{"formula": "AlBAs₂", "sg": "P4̄m2, #115", "case": "at 2 gigapascals", "xc": "GW (G₀W₀@PBE)", "theoretical Eg^dir [eV]": 1.279}
{"formula": "InAl₂Sb₃", "sg": "P3m1, #156", "xc": "hybrid DFT (HSE06)", "theoretical energy band gap [eV]": 1.49}
{"formula": "face-centered tetragonal In", "case": "+1% [100] uniaxial strain", "xc": "DFT (PBEsol)", "D(E) averaged from about 0.2 eV below to about 0.2 eV above EF [states/eV per atom]": 0.444, "mean Fermi velocity ⟨vF⟩ [10⁵ m/s]": 15.06, "orientationally averaged unscreened plasma frequency [eV]": 10.78, "⟨ρλ⟩ (orientational average) [10⁻¹⁶ Ω m²]": 6.880, "axial stress under uniaxial loading (tensile positive) [GPa]": -0.022, "measured": "unstrained In (I4/mmm): plasma energy = 10.9 eV (unrestricted Drude plus two-Lorentz fit)"}
{"formula": "AlBN₂", "sg": "R3m, #160", "case": "+1.6% isotropic strain within the (0001) plane", "xc": "PBEsol on HSE06 bands with spin–orbit coupling", "isotropic average of the electron mobility at T = 300 K [cm²/(V s)]": 197.2, "average electron mobility in the strained plane at 300 K [cm²/(V s)]": 162.3, "out-of-plane component of the electron mobility μn under in-plane strain (300 K) [cm²/(V s)]": 266.9, "direction-averaged hole drift mobility at 300 K [cm²/(V s)]": 29.99, "μp (∥ strained plane, avg., 300 K) [cm²/(V s)]": 40.15, "hole mobility perpendicular to the strained plane at 300 K [cm²/(V s)]": 9.659}